Computed values

AuSrSi$_3$ [I4mm] was studied in DFT-r2SCAN (remark: doubtful), where its ω$_p$ ∥ c equals 2.412 eV. WHf [P2$_1$/m] (on the lattice of TiW) was studied in DFT-r2SCAN, where its bulk resistivity at room temperature equals 16.7 uOhm cm. Within PET-OMat-S (machine-learned potential), AlInLaGe$_2$ [P3m1] is found to have an elastic constant C$_{44}$ of 38.36 GPa, a ν$_H$ of 0.279, a longitudinal sound speed in the polycrystalline material of 4.050 km s⁻¹, a shear sound speed (polycrystalline) of 2.243 km s⁻¹ and an elastic-constant Debye temperature T$_D$ of 254.7 K. MoSi2-type ZnTi$_2$ was studied in DFT-HSE06, where its volume equals 16.2 Å3/atom. Experimentally, GaP0.5As0.5 (alloy, F-43m) has a smallest direct gap of 2.04 eV (polycrystal, 1e+17 carriers per cm³, 300 K, electroreflectance). Ga2PAs [Pmn21] was studied in HISS, where its calculated minimum vertical band gap equals 2.331 eV. Within PET-OMat-S (machine-learned potential), Ga$_4$C$_3$ [R$\bar{3}$m] (-1.6% biaxial strain in the (0001) plane) is found to have a volume of 12.4 Å3/atom. GaRu$_3$NbTi [Amm2] (-3% uniaxial strain along [001]) was studied in DFT-r2SCAN, where its calculated VBM–CBM gap equals 0.00 eV. K$_3$Rb$_3$OS$_2$ [Fmm2] was studied in BEEF-vdW, where its formation energy equals -1.01 eV per atom. Cd$_3$BeS$_4$ [I$\bar{4}$2m] was studied in MACE-MPA-0 (machine-learned potential), where its volume equals 22.5 Å3/atom. PdCuZnAl [P4mm] was studied in DFT-PBEsol, where its softest optical mode frequency at q = 0 (negative if unstable) equals 122.9 cm^-1, its e-ph resistivity at 300 K (I ∥ ab) equals 6.620 uOhm cm, its c-axis electron-phonon resistivity at 300 K equals 7.603 uOhm cm, its electron-phonon coupling constant λ equals 0.356 and its electronic MFP λ$_e$ (T = 300 K) equals 13.64 nm. Within rVV10, LiAsCO [Cmcm] is found to have a crystal density of 2.501 g/cc, an average nearest-neighbour interatomic distance of 1.552 Å, an a-axis lattice constant of 4.412 Å, a unit-cell edge length b of 10.67 Å, a lattice parameter c of 6.197 Å and an avg. NN distance at the Li site (2 neighbors) of 2.036 Å. Within DFT-r2SCAN, In$_2$CaBaN$_2$ [Imma] (on the lattice of BaSrIn2N2) (remark: without LO-TO splitting) is found to have a highest-frequency Γ mode without LO–TO splitting of 590 cm^-1. Within DFT-r2SCAN, Ga$_3$Rh$_2$Ni [P4/mmm] (on the lattice of IrRh2Ga3) is found to have a ρ$_{0λ}$ along c of 11.07 10⁻¹⁶ Ω m². Within SevenNet-0 (machine-learned potential), MgCa$_2$NSb [P4/mmm] is found to have a volume of 21.0 Å3/atom. Within DFT-PBEsol, Z phase (CrNbN) is found to have a D(E) averaged from about 0.2 eV below to about 0.2 eV above E$_F$ of 0.378 states/eV per atom. YTiSb [P4/nmm] was studied in DFT-PBEsol, where its D(E) averaged from about 0.2 eV below to about 0.2 eV above E$_F$ equals 0.999 states/eV per atom, its VRH shear modulus G equals 47.54 GPa, its E$_{Hill}$ equals 122.0 GPa, its elastic constant C$_{11}$ equals 128.6 GPa, its elastic constant C$_{12}$ equals 82.71 GPa and its elastic constant C$_{13}$ equals 64.35 GPa. Within DFT-r2SCAN, Ga$_4$CdP$_4$Se [R3m] is found to have a CBM effective mass of 0.15 m0. Within r2SCAN+D3(BJ)-ATM, SrGeAs$_2$O$_8$ [C2/m] (remark: doubtful) is found to have a reciprocal of the direction-averaged inverse hole effective mass of 2.014 m0. Ir$_2$Si [P$\bar{6}$2m] was studied in DFT (LDA), where its D(E) averaged from about 0.2 eV below to about 0.2 eV above E$_F$ equals 0.865 states/eV per atom. NaGeH [P21/m] was studied in DFT-r2SCAN, where its softest optical mode frequency at q = 0 (negative if unstable) equals 115.2 cm^-1. Within r2SCAN+rVV10, Mo$_3$S$_5$Se [R3] is found to have a calculated minimum vertical band gap of 0.668 eV. InPt$_5$Si [P4/mmm] was studied in PET-MAD-S 1.6 (machine-learned potential), where its volume equals 15.9 Å3/atom. Ag2Au2SnPbO4 [C2] was studied in MACE-MPA-0 (machine-learned potential), where its bulk elastic modulus equals 36 GPa. Within DFT-r2SCAN, Zr$_3$Te [Pm$\bar{3}$m] is found to have a formation energy of -0.39 eV per atom. In the lab, unstrained PbO2 (P42/mnm) shows a highest zone-centre phonon of 653 cm⁻¹ (Raman). Within DFT-r2SCAN, pyrite-type PbO$_2$ (+3% shear strain between [110] and [001]) (remark: without LO-TO splitting) is found to have a highest-frequency Γ mode without LO–TO splitting of 558 cm^-1. As measured, unstrained CdTe (F-43m) has a band gap of 1.56 eV (0 K). Within DFT-r2SCAN, sphalerite-type CdTe (+2.25% shear strain between [001] and [110]) is found to have a calculated minimum vertical band gap of 1.105 eV. Within r2SCAN+D4+SOC, BiSbSe$_2$Te [Cm] is found to have a formation energy of -0.26 eV per atom. Within DFT-PBEsol, BiLaCs$_2$S$_4$ [P2/m] (remark: without LO-TO splitting) is found to have a highest-frequency Γ mode without LO–TO splitting of 252 cm^-1. Within DFT-HSE06, Al$_3$Rh$_2$Ti [P4/mmm] (+1.5% biaxial strain in the (001) plane) is found to have a volume of 14.3 Å3/atom. Within HLE16, ZnSr$_2$O$_2$Cl$_2$ [C2/m] is found to have a reciprocal of the direction-averaged inverse hole effective mass of 3.270 m0. Co$_3$N [P6$_3$22] (-2.25% biaxial strain in the (11-20) plane, other dimensions held) was studied in DFT-HSE06, where its largest on-site spin moment equals 1.405 μB. SnCu$_2$MgSe$_4$ [I$\bar{4}$] (+4.5% shear strain between [110] and [001]) was studied in optB88-vdW, where its total energy per atom referenced to zero strain equals 4.134 meV per atom and its σ$_{shear}$ equals 1.130 GPa.